Simulation summary

purple plague (AuAl₂) [Fm3̄m], +1% strain applied along the [110] axis / MACE-MPA-0 (machine-learned potential) / mean atomic volume 19 Å3/atom; vs measured: unstrained AuAl2 (Fm-3m): volume = 18.00 Å³/atom (diffraction)
ordered Ge₀.₇₅Si₀.₂₅ [P2₁/m], +2% (001) biaxial strain / DFT-LDA / mean atomic volume 22 Å3/atom
Ge₃Bi₂Te₆ [R3̄m] / DFT-LDA / mean atomic volume 29 Å3/atom; vs measured: Ge3Bi2Te6 (R3m): volume = 28.37 Å³/atom (diffraction)
CsRbBa2P2 [P-4m2] / HSE06 hybrid DFT / mean atomic volume 40 Å3/atom
Pd₈Al [I4/mmm] / DFT (PBEsol) / mean atomic volume 14 Å3/atom
NiCu₄Al₂ [R3̄m], +2.4% strain applied along the [112̄0] axis / r2SCAN+rVV10 / mean atomic volume 12 Å3/atom
La₂Pd₂Au₃ [C2/m] / DFT (PBEsol) / mean atomic volume 21 Å3/atom
Mn₂Ga₂Si [P3̄m1], -2% (0001) biaxial strain / r2SCAN meta-GGA (remark: doubtful) / mean atomic volume 14 Å3/atom
Ge₃Pb₃C₄ [R3m] / r2SCAN meta-GGA / mean atomic volume 18 Å3/atom
PdAg6 [R-3m], at 10 GPa / EAM (force field) / mean atomic volume 16 Å3/atom
Pd₄In₃Sn₂Sb [P3m1] / vdW-DF-C09 / mean atomic volume 21 Å3/atom
RbKLiSb [P6̄m2] / DFT (PBEsol) / mean atomic volume 35 Å3/atom